DFT results

1. LiSrHfBiO6 [F-43m]: optB88-vdW (remark: doubtful) orientationally averaged effective hole mass (harmonic average) 1.458 m_e
2. Rb2SiBrI5 [I4mm]: PBEsol D_calc 4.474 g/cc, average nearest-neighbor distance 2.878 Å, a-axis length 7.891 Å, c 10.89 Å, average distance from the Rb site to its 12 nearest neighbors 3.917 Å
3. vacancy-ordered double perovskite Rb2SnBr6: PET-OMat-S+D3(BJ) (machine-learned potential) Voigt–Reuss–Hill shear modulus 6.72 GPa, Young's modulus (Voigt–Reuss–Hill average) 17.50 GPa, single-crystal elastic constant C11 20.45 GPa, single-crystal elastic constant C12 11.91 GPa, single-crystal elastic constant C44 9.10 GPa, Poisson's ratio (Voigt–Reuss–Hill average) 0.302 [experiment: C11 19 GPa (Brillouin scattering / ultrasonics), C12 10.4 GPa (Brillouin scattering / ultrasonics), C44 8.4 GPa (Brillouin scattering / ultrasonics)]
4. Zr3N2 [R-3c], -1.5% equibiaxial strain in (10-10), other strain components zero: PBE density of electronic states g(E) within roughly 0.2 eV on either side of the Fermi level 0.403 states/eV per atom